Computed values

Crystal & Symmetry & System & experiment & Theory & Remark & Result \\
\hline
Mn3Fe3Pt2Ni4 & P2/m & neutral Ni-on-Mn antisite (next to 4 Mn, 4 Ni and 4 Pt), 36-atom cell, from the pure elements & - & DFT (r2SCAN) & doubtful: it includes the strain energy of another functional's geometry & E$_{f}$ -0.19 eV \\
YRhPdIn & F$\bar{4}$3m, cubic & neutral indium-on-rhodium antisite defect (InRh), 32-atom cell & - & DFT (r2SCAN) & - & mean outward relaxation of the nearest neighbours around the defect 0.093 Å; largest atomic shift in the host crystal 0.109 Å \\
NaSr2O6At & Fm-3m & - & - & hybrid DFT (HSE06) & - & average volume per atom 14.3 Å^3/atom \\
MgNb$_{2}$S$_{4}$ & Pnnm, orthorhombic & (001) face, 8.4 Å film & - & DFT (r2SCAN) & - & EA 4.18 eV \\
CaY2In9 & P4/mmm & Sn substituting for In (site 1 of 4), 1 in 18 & - & DFT (LDA) & doubtful: it includes the strain energy of another functional's geometry & energy of substitution -0.04 eV \\
Ti$_{3}$InN & R$\bar{3}$m, rhombohedral & substitutional sulfur on the nitrogen site (SN), 1 in 7 & - & DFT (r2SCAN) & doubtful: the cells may be in different spin or electronic states, so their differences needn't come from the stated change & energy of substitution 1.33 eV \\
Ga$_{2}$BP$_{3}$ & P3m1, trigonal & (11$\bar{2}$0) face, 5.4 Å film & - & HISS & - & EA 5.07 eV \\
PdSi3P2 & P1 & - & - & hybrid DFT (HSE06) & - & calculated widest band gap in the vicinity of the Fermi level 0.364 eV; calculated highest occupied to lowest unoccupied eigenvalue gap 0.364 eV \\
VPt$_{14}$Zn & P4/mmm, tetragonal & substitutional nickel on the platinum site ($\mathrm{Ni_{Pt}}$) (site 1 of 5), 1 in 28 & - & r2SCAN+rVV10 & - & energy of substitution -0.35 eV \\
ZrNi$_{2}$Si$_{2}$ & I4/mmm, tetragonal & substitutional tungsten on the zirconium site (WZr), 1 in 5 & - & r2SCAN+SOC & - & density of states within about 0.4 eV of the Fermi energy 0.542 states/eV per atom \\
Sc$_{3}$CoAl$_{3}$Sn$_{2}$ & P31m, trigonal & neutral carbon interstitial ($\mathrm{C_{i}}$), 27-atom cell & - & AM05 & - & density of states within about 0.4 eV of the Fermi energy 0.461 states/eV per atom \\
L11 PtCu & - & substitutional tin on the platinum site (SnPt), 6.25% Sn & - & DFT (PBEsol) & - & density of states within about 0.4 eV of the Fermi energy 0.507 states/eV per atom \\
Nb$_{5}$Se$_{4}$ & I4/m, tetragonal & (001) face, 3.4 Å film & bulk Nb5Se4 (I4/m): band gap 0 eV (a metal, no gap) & MS0 & - & calculated band gap 0.00 eV \\
InAl$_{3}$As$_{2}$Sb$_{2}$ & Cmm2, orthorhombic & substitutional silicon on the arsenic site (SiAs), 12.5% Si & - & DFT (r2SCAN) & - & a 8.477 Å; b 8.546 Å; unit-cell parameter c 6.036 Å; average bond length at the dopant site (4 nearest neighbors) 2.495 Å; relative change in mean atomic volume -0.025 % \\
Hf$_{2}$TaNbCr$_{2}$N$_{6}$ & C2, monoclinic & - & - & DFT (PBEsol) & - & bulk modulus K 280 GPa \\
BaPbHf$_{2}$O$_{6}$ & Pmm2, orthorhombic & substitutional nitrogen on the oxygen site (NO) (site 4 of 4), 8.33% N & - & DFT (r2SCAN) & - & net μ$_{spin}$ per cell 1.001 Bohr magnetons; maximum atom-resolved spin moment 0.519 Bohr magnetons \\
NiCu$_{5}$Al$_{6}$ & Cmmm, orthorhombic & - & - & MACE-MPA-0 (machine-learned potential) & - & E$_{form}$ -0.25 eV atom⁻¹ \\
scheelite-type scandium vanadate & I4$_{1}$/a, tetragonal & (101) face, 8.8 Å film & - & MACE-MPA-0 (machine-learned potential) & - & surface energy γ 0.62 J m⁻² \\
LaFeSn3 & I4mm & (100) surface, 7.0 Å film & - & DFT (PBEsol) & - & surface energy γ 1.00 J m⁻² \\
RbNaS & P4/nmm & - & - & hybrid DFT (HSE06) & - & calculated widest band gap in the vicinity of the Fermi level 3.410 eV; calculated highest occupied to lowest unoccupied eigenvalue gap 3.410 eV \\
Co2Al5 & P63/mmc & Ni substituting for Co (6-fold site), 1 in 8 & - & DFT (r2SCAN) & - & energy of substitution -0.22 eV \\
CaMg$_{11}$Pd & P$\bar{1}$, triclinic & neutral helium interstitial ($\mathrm{He_{i}}$), 26-atom cell & - & hybrid DFT (HSE06) & - & density of states within about 0.4 eV of the Fermi energy 0.402 states/eV per atom \\
ordered SnS$_{0.25}$Se$_{1.75}$ & Cm, monoclinic & - & - & DFT (PBEsol) & doubtful & electron band mass 0.32 m0 \\
Mn$_{3}$Ga$_{4}$ & R$\bar{3}$m, rhombohedral & - & - & PET-OMat-S (machine-learned potential) & - & average volume per atom 14.7 Å^3/atom \\